BeTe (F-43m), at 6 GPa | DFT-PBEsol | bulk elastic modulus 83 GPa [experimental value: BeTe (zinc blende (B3), F-43m) at ambient pressure: bulk modulus 66.8 GPa (powder, 300 K)]
LaMg3 (Fm-3m) | PET-OMat-S (machine-learned potential) | formation enthalpy -0.13 eV/atom [experimental value: formation enthalpy -51.7 kJ/mol, or -0.134 eV/atom (DO3)]
RuAl (Pm-3m), on the lattice of NiAl | RPBE | bulk elastic modulus 304 GPa [experimental value: unstrained RuAl (Pm-3m): bulk modulus 208 GPa]
PbCs2Cl6 (Fm-3m), (001)-plane biaxial strain: -2.4% | PET-MAD-S 1.6+D3(BJ) (machine-learned potential) | volume per atom 30.5 A^3/atom [experimental value: unstrained PbCs2Cl6 (Fm-3m): volume 31.38 Å³/atom (diffraction)]
K3AuO (Pm-3m), -1.5% biaxial strain in the (001) plane | DFT-PBEsol | bulk elastic modulus 24 GPa
rhombohedral Sb | DFT-PBEsol (remark: doubtful) | mean density of states in a window of roughly ±0.2 eV centred on E_F 0.087 states/eV per atom
NbTa (P4/nmm) | DFT (r2SCAN) | lowest Γ-point phonon frequency excluding acoustic modes (imaginary reported as negative) 103.2 cm^-1
Pb2MgS2Se (P-3m1), on the lattice of Pb2CdS2Se | DFT-PBEsol | nearest-neighbor distance averaged over all atoms 2.858 Å | average of the 6 shortest interatomic distances from the Mg site 2.725 Å
B1 PbSe | LAK | volume per atom 31.7 A^3/atom [experimental value: volume 28.71 Å³/atom (diffraction)]
ScBO3 (R-3c), on the lattice of LuBO3 | DFT-PBEsol | nearest-neighbor distance averaged over all atoms 1.567 Å | average of the 6 shortest interatomic distances from the Sc site 2.220 Å
Ta2TiB6 (R-3m) | PET-OMAD-S (machine-learned potential) | volume per atom 8.8 A^3/atom
VAlB (Cmcm) | DFT-PBEsol | volume per atom 10.8 A^3/atom
cristobalite-type BAsO4 (I-4), +1% biaxial strain in the (001) plane | DFT-PBEsol | single-crystal elastic constant C33 100.1 GPa | single-crystal elastic constant C44 47.46 GPa | strain-induced change in total energy 0.364 meV per atom | half-trace of the in-plane stress tensor (compression negative) 0.651 GPa | Poisson's ratio ν_H in the Hill approximation 0.182 | longitudinal acoustic velocity (polycrystalline average) 5.447 km s⁻¹
TiSiC2 (P3m1), -1% axial strain in the [1-100] direction | MACE-MPA-0 (machine-learned potential) | volume per atom 11.7 A^3/atom
GeSi2 (P3m1) | DFT-PBEsol | bulk elastic modulus 86 GPa
YB6 (Pm-3m) | DFT-PBE | volume per atom 9.8 A^3/atom
AlBNAs (R3m), -1% axial strain in the [0001] direction | PBEsol on HSE06 bands+SOC (remark: doubtful) | hole mobility μ_h at 300 K (averaged over directions) 282.7 cm²/Vs | longitudinal hole mobility μ_h (along the stress, T = 300 K) 34.77 cm²/Vs | average μ_h normal to the stress axis at 300 K 406.7 cm²/Vs
reidite (ZrSiO4) | DFT-PBEsol (remark: without LO-TO splitting) | top zone-centre optical mode 875 cm^-1 [experimental value: highest zone-centre phonon 887 cm⁻¹ (298 K, Raman)]
Ir3Nb (Pm-3m) | DFT (r2SCAN) | e-ph coupling constant 0.224 | mean free path of electrons at 300 K 20.23 nm
VHfB2 (P4/mmm) | SevenNet-0 (machine-learned potential) | lowest Γ-point phonon frequency excluding acoustic modes (imaginary reported as negative) 103.8 cm^-1
HfRuPdSi2 (I-4m2) | DFT-PBE | volume per atom 15.6 A^3/atom
gamma AlTi | WC | calculated E_gap 0.00 eV [experimental value: AlTi (phase not stated): band gap 0 eV (metallic, no gap)]
NaSbF6 (Fm-3m), +3% axial strain in the [111] direction | TPSS | calculated minimum direct energy gap 5.276 eV
NbAs2 (C2/m) | PET-OMAD-S (machine-learned potential) | volume per atom 17.8 A^3/atom [experimental value: volume 18.01 Å³/atom (295 K, diffraction)]